DFT results

## Ba<sub>3</sub>O<sub>2</sub>(O<sub>2</sub>) in I4mm, #107
r²SCAN results
magnetic moment: 0.0 μB per atom

## Ga32As31 in P-43m
r2SCAN+rVV10 results
magnetic moment: 0.0 μB per atom

## zincblende ZnPo
r2SCAN+rVV10 results
magnetic moment: 0.0 μB per atom

## BaSc<sub>12</sub>S<sub>14</sub> in P4/mmm, #123
r²SCAN results
magnetic moment: 0.0 μB per atom

## ordered K<sub>0.25</sub>Na<sub>0.75</sub>BeSb in P-3m1, #164
r²SCAN results
magnetic moment: 0.0 μB per atom

## Lu<sub>2</sub>Mn<sub>2</sub>O<sub>7</sub> in Fd-3m, #227
r²SCAN results
magnetic moment: 0.5 μB per atom
lab value: saturation moment per atom 0.4727 μB (powder, 5 K, magnetization versus field)

## Zr<sub>4</sub>W<sub>3</sub>Re<sub>5</sub> in Amm2, #38
r²SCAN results
magnetic moment: 0.0 μB per atom

## Pb<sub>5</sub>O<sub>8</sub> in C2/m, #12
r²SCAN results
magnetic moment: 0.0 μB per atom